DFT (PBE) gives Hf₂Ti₂AlN₃ (P3̄m1) (ε_biax = +1.5% in the (0001) plane) a calculated band gap of 0.00 eV. PET-MAD-S 1.6 (machine-learned potential) gives Ge₃Si₃N₈ (Pm) (-0.75% [010] uniaxial strain) a volume of 11.3 Å³/atom. r2SCAN+D4 gives InGa4AlSb6 (R3) a volume of 29.5 Å³/atom. PBEsol+U gives BaPbHf₂O₆ (Amm2) a mean electron mass of 0.98 m_e. DFT (PBEsol) predicts that ScCu₂InO₄ (P3̄m1) (under biaxial strain of +2% in the (0001) plane, other dimensions fixed) has a lowest optical phonon at the zone centre (negative if imaginary) of 47.61 cm⁻¹. DFT (PBE) predicts that ScNbO₄ (Cmmm) (ε_biax = +1.2% in the (010) plane) has a longest distance from Nb to its first shell of neighbours of 2.034 Å and a strain normal to the (010) plane of -0.572 %. DFT (PBEsol) predicts that Au₂S₃I (R3̄m) has an energy of formation of 0.03 eV/atom. DFT (PBEsol) gives K₂Li₈NbSbO₁₀ (P1) a mean electron mass of 0.83 m_e. WC predicts that LuPd3 (Pm-3m) has a density of states within about 0.2 eV of the Fermi level of 0.589 states/eV per atom and a mean Fermi velocity of 4.028 10⁵ m/s. DFT (PBEsol) gives CuGe₄Se₂Te₃ (Cm) a density of states within about 0.2 eV of the Fermi level of 0.374 states/eV per atom. MACE-MPA-0 (machine-learned potential) gives B2 ScAg (Pm3̄m) a volume of 20.4 Å³/atom. When it is measured, the volume is 19.86 Å³/atom (diffraction). DFT (r2SCAN) predicts that HfTiMo₂C₄ (C2/m) (-2% [010] uniaxial strain) has a longest distance from C to its first shell of neighbours of 2.352 Å and a mean transverse strain of 0.474 %.